DFT results

DFT-r2SCAN gives intermetallic YIr<sub>2</sub>In (P6<sub>3</sub>/mmc) a calculated band gap of 0.00 eV.
WC predicts that intermetallic HfZrPt<sub>12</sub>In<sub>2</sub> (I4/mmm) has a calculated band gap of 0.00 eV.
DFT-PBEsol gives intermetallic Ru<sub>4</sub>CuRh<sub>3</sub>Co<sub>6</sub> (Pm) a calculated band gap of 0.00 eV.
optPBE-vdW gives V5WRu4 (P4/mmm) a calculated band gap of 0.00 eV.
DFT-HSE06 gives Nb<sub>2</sub>Pd<sub>2</sub>GeSi (Pmc2<sub>1</sub>) a calculated band gap of 0.00 eV.
revM06 gives Cu<sub>2</sub>ZnSiS<sub>2</sub>Se<sub>2</sub> (Fmm2) (P = 12 GPa) a calculated band gap of 4.18 eV.
mBEEF predicts that V3CrC4 (P4/mmm) has a calculated band gap of 0.00 eV.
BEEF-vdW gives MnPdNi4 (F-43m) (spins up-up-down-down) a calculated band gap of 0.00 eV.
SCAN+rVV10 gives Na<sub>3</sub>Sr<sub>3</sub>Sb<sub>2</sub>Bi (P-62m) a calculated band gap of 1.08 eV.
mBJ predicts that the sodium silver gallium sulfide NaAgGa<sub>2</sub>S<sub>4</sub> (I-42m) has a calculated band gap of 2.57 eV.
GW (G0W0@r2SCAN) gives stannite-type Cu<sub>2</sub>HgSiTe<sub>4</sub> (P = 3 GPa) a calculated band gap of 0.74 eV.
DFT-HSE06 gives HgGa4As4S (R3m) (-2.4% biaxial strain in the (10-10) plane) a calculated band gap of 1.28 eV.
DFT-PBEsol gives intermetallic Nb<sub>6</sub>NiCu (Pm-3) a calculated band gap of 0.00 eV.
DFT-PBEsol gives Ga7AlN2Sb6 (R3m) a calculated band gap of 0.00 eV.
HSE12s gives Mg<sub>2</sub>Hg<sub>3</sub>SSe<sub>4</sub> (R3m) a calculated band gap of 0.85 eV.
MN12-SX gives In2GaBP4 (Pmm2) a calculated band gap of 1.13 eV.
HISS predicts that intermetallic VCo<sub>3</sub> (P6<sub>3</sub>/mmc) (ε<sub>biax</sub> = +3% in the (0001) plane) has a calculated band gap of 0.00 eV.
DFT-HSE06 predicts that 2H-ZnS (initial structure: wurtzite) has a calculated band gap of 3.37 eV. In experiments on it, the band gap is 3.91 eV (2H, 2 K, gap at Gamma).
DFT-r2SCAN gives the barium silicide BaSi<sub>2</sub> (P4<sub>3</sub>32) (ε<sub>biax</sub> = +1.5% in the (001) plane) (remark: doubtful: the gap is so narrow that the bands may be crossed or inverted) a calculated band gap of 0.13 eV. Experimentally, unstrained BaSi2 (orthorhombic BaSi2 type, Pnma) has a band gap of 1.3 eV (300 K, indirect).
DFT-PBEsol predicts that Ag<sub>4</sub>SeS (R-3m) has a calculated band gap of 0.00 eV.
BEEF-vdW gives intermetallic LaY<sub>5</sub>Bi<sub>6</sub> (C2/m) (-2.4% [100] uniaxial strain) a calculated band gap of 0.00 eV.
B3PW91 predicts that Hg2MgSTe2 (I-4m2) (+1% biaxial strain in the (110) plane) has a calculated band gap of 1.23 eV.
DFT-HSE06 predicts that Ag<sub>2</sub>ZnSiS<sub>2</sub>Te<sub>2</sub> (C2) has a calculated band gap of 0.73 eV.
rSCAN gives Hf<sub>2</sub>CTe (P6<sub>3</sub>/mmc) a calculated band gap of 0.00 eV.
DFT-HSE06 gives Pb<sub>4</sub>SnSe<sub>2</sub>Te<sub>3</sub> (Imm2) a calculated band gap of 0.70 eV.
DFT-PBEsol gives Ti<sub>2</sub>SiGeO<sub>8</sub> (Pmma) (constrained to the Sn<sub>2</sub>SiGeO<sub>8</sub> lattice) a calculated band gap of 0.97 eV.
vdW-DF2 gives Sc<sub>3</sub>GaSb<sub>4</sub>Se<sub>4</sub>Te<sub>8</sub> (Pm) a calculated band gap of 0.00 eV.
DFT-r2SCAN predicts that Cd<sub>5</sub>ZnS<sub>2</sub>Te<sub>4</sub> (Cm) has a calculated band gap of 0.96 eV.
DFT (LDA) predicts that intermetallic RhCo<sub>2</sub>Ni (Pmm2) has a calculated band gap of 0.00 eV.
HSE12 predicts that the strontium lead telluride SrPb<sub>2</sub>Te<sub>3</sub> (P-3m1) (constrained to the SrSn<sub>2</sub>Te<sub>3</sub> lattice) has a calculated band gap of 1.83 eV.
DFT-HSE06 gives NbOF<sub>2</sub> (P4/mmm) a calculated band gap of 0.00 eV.
DFT-HSE06 gives Cs2AgBiCl6 double perovskite (Fm-3m) a calculated band gap of 2.72 eV. Experiment gives Cs2AgBiCl6 (Fm-3m) a band gap of 2.5 eV (single crystal, diffuse reflectance).